formula & symmetry & system & theory & remark & result & measured \\
\hline
PbSi$_3$C$_2$Ge$_2$ & P-4m2 & - & HSE06 hybrid DFT & - & electronic DOS in a window of about ±0.2 eV centered on the Fermi energy 0.144 states/eV per atom & - \\
terbium gallium garnet (Tb$_3$Ga$_5$O$_{12}$) & - & - & r2SCANh & - & maximum atom-resolved spin moment 5.935 μ_B & - \\
BiAs7S12 & Pm & -0.8% biaxial strain in the (010) plane & HSE06+D3(BJ) & - & calculated band gap E$_g$ 1.56 eV & - \\
La$_2$Pd$_3$CuGa$_4$ & P-4m2 & - & GGA-PBEsol & - & cell volume per atom 18.9 Å³ per atom & - \\
Ta$_2$NbW$_8$ & C2/m & at 6 GPa & r2SCAN meta-GGA & - & electronic DOS in a window of about ±0.4 eV centered on the Fermi energy 0.396 states/eV per atom & - \\
PtPd$_2$Ga & Fmmm & - & GGA-PBEsol & - & electronic DOS in a window of about ±0.4 eV centered on the Fermi energy 0.603 states/eV per atom & - \\
β-CsPbBr$_3$ & - & -1% uniaxial strain along [001] & r2SCAN+D3(BJ) & - & directionally averaged hole effective mass (harmonic mean) 0.230 m0 & unstrained CsPbBr3 (Pnma): hole mass 0.24 m_e (single crystal, angle-resolved photoelectron spectroscopy) \\
ordered TiMo$_{0.5}$W$_{0.5}$Ag$_3$Al$_3$ & Fmmm & -1.2% uniaxial strain along [010] & PET-OMAD-S (machine-learned potential) & - & E(ε) − E(0) 0.770 meV/atom; longitudinal stress in uniaxial tension (+) or compression (−) -1.192 GPa & - \\
HfPtCuIn & P42/mmc & - & r2SCAN meta-GGA & - & cell volume per atom 17.2 Å³ per atom & - \\
MgGa2Se2S2 & C2 & - & HSE06 hybrid DFT & - & formation energy per atom -0.95 eV per atom & - \\
C8H6CrSe4 & P-1 & - & rVV10 & - & frequency of the lowest Γ-point optical mode (negative values denote imaginary frequencies) 26.05 cm^-1 & - \\
CoPt$_2$Cu$_3$ & Pmmm & - & r2SCAN meta-GGA & - & formation energy per atom -0.12 eV per atom & - \\
ordered Sc$_{0.4}$In$_{0.4}$Ga$_{0.2}$N & R-3m & - & optB88-vdW & - & cell volume per atom 11.8 Å³ per atom & - \\
BaPdBi$_2$ & Cmcm & on the lattice of BaPdSb2 & GGA-PBEsol & - & electronic DOS in a window of about ±0.2 eV centered on the Fermi energy 0.288 states/eV per atom & - \\
ZrMo$_3$S$_8$ & Imm2 & - & r2SCAN+D3(BJ) & - & cell volume per atom 18.8 Å³ per atom & - \\
In2GaBSb4 & I-42m & - & GGA-PBEsol & - & frequency of the lowest Γ-point optical mode (negative values denote imaginary frequencies) 46.43 cm^-1 & - \\
CdCrRh$_4$Ga$_2$ & P4/mmm & - & r2SCAN meta-GGA & - & formation energy per atom -0.47 eV per atom & - \\
ordered Mg$_{0.25}$Hg$_{0.5}$Zn$_{0.25}$S & R3m & - & SCAN+rVV10 & - & formation energy per atom -0.74 eV per atom & - \\
RhNiZnGa & F-43m & - & MACE-MPA-0 (machine-learned potential) & - & cell volume per atom 13.2 Å³ per atom & - \\
Fe$_2$CrCSn & P4/mmm & +2% biaxial strain in the (001) plane, other dimensions held & GGA-PBEsol & - & magnetic moment per atom 0.77 μB per atom & - \\
ordered In$_{0.75}$Ga$_{0.25}$Se$_{0.75}$S$_{0.25}$ & Cm & - & HSE06+D3 & - & cell volume per atom 28.1 Å³ per atom & - \\
Nb$_3$Pt$_3$Ge$_2$Si & P-62m & - & r2SCAN meta-GGA & doubtful: it includes the strain energy of another functional's geometry & formation energy per atom -0.62 eV per atom & - \\
Ag$_{10}$Au$_2$In$_3$Bi & Pmmm & - & MACE-MPA-0 (machine-learned potential) & - & G$_{VRH}$ 15.72 GPa; E$_{Hill}$ 43.96 GPa; ν$_{VRH}$ 0.398; longitudinal wave speed c$_L$ in a polycrystal 2.946 km s⁻¹; polycrystalline transverse sound velocity 1.211 km s⁻¹; elastic-constant Debye temperature T$_D$ 151.3 K & - \\
Sc3AuGa3Ge2 & P-62m & - & MACE-MPA-0 (machine-learned potential) & - & cell volume per atom 18.2 Å³ per atom & - \\